Compound, Symmetry, Case, Functional, Remark, Result, measured
double perovskite CoFeLa2O6, #148, "uniaxially strained by -2.25% along [0001], zero transverse strain", DFT (PBEsol), doubtful: the gap is so narrow that the bands may be crossed or inverted, theoretical electronic band gap 0.05 eV, -
Co2PtFe2Mn, #99, -, MACE-MPA-0 (machine-learned potential), -, elastic constant C44 127.7 GPa; frequency of the highest optical mode at Γ in the computed cell 255.9 cm⁻¹; VRH Poisson's ratio 0.340; longitudinal sound velocity vl (polycrystalline) 5.250 km s⁻¹; polycrystalline shear wave velocity 2.585 km s⁻¹; Debye temperature ΘD from the average sound velocity 370.9 K, -
TaNb2Mo8, C2/m, -, DFT-LDA, -, N(E) within ~0.4 eV of EF 0.535 states/eV per atom, -
NbTa3Al4O16, #5, -, MACE-MPA-0 (machine-learned potential), without LO-TO splitting, highest phonon wavenumber at q = 0 (without LO–TO splitting) 847 cm⁻¹, -
Ga2CoTi, #63, in the ZrCoGa2 lattice, DFT (PBEsol), -, theoretical electronic band gap 0.00 eV, -
SrB2S4, R-3, -, HSE06 hybrid DFT, -, V/N 22.9 Å3/atom, volume = 21.93 Å³/atom (diffraction)
LaPdCuLi, R3m, -, r2SCAN+SOC, -, N(E) within ~0.2 eV of EF 0.456 states/eV per atom; Fermi velocity averaged over the Fermi surface 4.621 10⁵ m/s, -
Y2Pt6Al, C2/m, -, r2SCAN meta-GGA, -, N(E) within ~0.2 eV of EF 0.420 states/eV per atom, -